DFT results

In experiments on unstrained NbAs (non-centrosymmetric body-centred tetragonal (NbAs type), I41md), the highest zone-centre phonon is 268.2 cm⁻¹ (single crystal, 300 K, polarized micro-Raman). DFT (PBEsol) predicts that NbAs in I41md (+2.4% biaxial strain in the (100) plane) (remark: without LO-TO splitting) has a highest optical phonon frequency at Γ of 263 cm-1.
HSE06 hybrid DFT predicts that SnGeN2 in I-42d (keeping the ZnGeN2 lattice) has a calculated E_g of 0.00 eV.
r²SCAN+D4 predicts that c-BP (+4.5% shear deformation between [110] and [001]) has an E_strained − E_unstrained of 14.77 meV per atom and a τ of 9.128 GPa.
DFT (PBEsol) gives Ti2Ru3RhAl2 in P4/mmm an average DOS within approximately ±0.2 eV of the Fermi level of 0.308 states/eV per atom, a G_Hill of 114.5 GPa, a Young's modulus (Voigt–Reuss–Hill average) of 293.7 GPa, an elastic stiffness constant C11 of 411.9 GPa, an elastic stiffness constant C12 of 130.2 GPa and an elastic stiffness constant C13 of 131.8 GPa.
HSE06 hybrid DFT predicts that LiSc2NbO6 in R3 (+4.5% equibiaxial strain in (0001)) has a strain along the (0001) plane normal of -2.399 %.
r2SCAN meta-GGA gives ZnHg3Se4 in Amm2 (remark: without LO-TO splitting) a highest optical phonon frequency at Γ of 188 cm-1.
SevenNet-l3i5 (machine-learned potential) gives TiTaAl4 in Amm2 a G_Hill of 40.23 GPa, a Young's modulus (Voigt–Reuss–Hill average) of 109.1 GPa, a VRH Poisson's ratio of 0.356, a speed of sound (longitudinal, polycrystalline) of 5.562 km/s, an aggregate shear-wave velocity V_S of 2.632 km/s and an elastic Debye temperature θ_D of 349.6 K.
r2SCAN meta-GGA gives Mn7S3Te4 in Imm2 (remark: not the ground state; without LO-TO splitting) a highest optical phonon frequency at Γ of 300 cm-1.
N12 gives Ga2BN2P in Imm2 ([001] axis strained by +2%, remaining dimensions unchanged) a calculated minimum vertical band gap of 1.401 eV.
Experiment gives GaS (P63/mmc) an electronic permittivity of 7.2 (in the basal plane, at 295 K, by far-infrared transmission, on a single crystal). Experiment gives unstrained GaS (P63/mmc) a refractive index of 2.715 (at 633 nm). DFT (PBEsol) gives GaS in Pnnm (-1% uniaxial deformation along [100]) a lowest optical phonon frequency at Γ (imaginary shown as negative) of 62.20 cm-1, an average high-frequency dielectric constant of 7.476 and a directionally averaged long-wavelength refractive index of 2.734.
HSE06 hybrid DFT gives BaYPd2Ga2 in P-3m1 an average DOS within approximately ±0.2 eV of the Fermi level of 0.585 states/eV per atom, a G_Hill of 11.59 GPa, a Young's modulus (Voigt–Reuss–Hill average) of 32.70 GPa, an elastic stiffness constant C11 of 100.0 GPa, an elastic stiffness constant C12 of 55.60 GPa and an elastic stiffness constant C13 of 47.55 GPa.
HSE06 hybrid DFT predicts that InGa3P2As2 in P3m1 (pressure: 4 GPa) has a lowest optical phonon frequency at Γ (imaginary shown as negative) of 46.68 cm-1.